{"formula": "B2 NiMn", "xc": "DFT (LDA)", "magnetic moment [μB/atom]": 2.1}
{"formula": "Fe₅Co₂Pd₃", "sg": "#123", "xc": "EAM (force field)", "remark": "without LO-TO splitting", "highest zone-center phonon [cm-1]": 284}
{"formula": "Fe₂CoPd", "sg": "#123", "xc": "DFT-PBEsol", "density of states within about 0.2 eV of the Fermi level [states/eV per atom]": 0.708, "mean Fermi velocity [10⁵ m/s]": 3.414, "spin polarisation near the Fermi level [%]": -58.58, "largest spin moment on one atom [μB]": 2.878}
{"formula": "B1 VC", "xc": "WC", "volume [Å³/atom]": 9, "measured": "volume 9.14 Å³/atom (diffraction)"}
{"formula": "orthorhombic Ca2Si", "sg": "Pnma", "case": "-3% uniaxial strain along [010], other dimensions held", "xc": "DFT-PBEsol", "lowest optical phonon at the zone centre (negative if imaginary) [cm⁻¹]": 97.78}
{"formula": "AlAgO₃", "sg": "#221", "xc": "LAK", "remark": "doubtful: it includes the strain energy of another functional's geometry", "formation energy [eV/atom]": 0.1}
{"formula": "Pt₂Re₂S₇Se", "sg": "#156", "xc": "PBE+D3(BJ)", "density [g/cm³]": 8.201, "mean distance to the nearest neighbour [Å]": 2.422, "lattice constant a [Å]": 3.296, "lattice constant c [Å]": 22.95, "mean distance from the Pt site to its 6 nearest neighbours [Å]": 2.423}
{"formula": "WTaC₂", "sg": "#123", "xc": "WC", "density of states within about 0.2 eV of the Fermi level [states/eV per atom]": 0.409, "mean Fermi velocity [10⁵ m/s]": 8.136}
{"formula": "Ag₂TaNbO₆", "sg": "#146", "case": "under biaxial strain of +1.2% in the (0001) plane", "xc": "HSE06@PBE", "calculated band gap [eV]": 3.8}
{"formula": "HfC", "sg": "#186", "xc": "PBEsol0", "calculated band gap [eV]": 0.0}
{"formula": "SnGeTe₂", "sg": "#12", "case": "R3̄m-type ordering", "xc": "DFT-PBEsol", "energy relative to the C2 order [meV/atom]": -6.127}
{"formula": "La2IrAuSi2", "sg": "Imm2", "case": "+3% uniaxial strain along [100]", "xc": "DFT-PBEsol", "density of states within about 0.2 eV of the Fermi level [states/eV per atom]": 0.665, "energy relative to the unstrained cell [meV/atom]": 6.111, "uniaxial stress, positive in tension [GPa]": 3.067}
{"formula": "CoNiSi₄", "sg": "#166", "xc": "DFT-PBE", "density of states within about 0.2 eV of the Fermi level [states/eV per atom]": 0.190}
{"formula": "Hf₂Zr₂CN₃", "sg": "#166", "xc": "PET-MAD-S 1.6 (machine-learned potential)", "elastic constant C44 [GPa]": 174.3, "Poisson's ratio (Hill average)": 0.222, "longitudinal speed of sound in a polycrystal [km/s]": 6.347, "transverse speed of sound in a polycrystal [km/s]": 3.792, "elastic Debye temperature [K]": 543.9}
{"formula": "CuScO₂", "sg": "#156", "case": "in the unit cell of CuGaO₂", "xc": "DFT-PBE", "mean distance to the nearest neighbour [Å]": 1.950, "mean distance from the Sc site to its 4 nearest neighbours [Å]": 1.987}
{"formula": "Hf₃TiO₈", "sg": "#115", "case": "at a pressure of 12 GPa", "xc": "AM05", "calculated band gap [eV]": 2.4}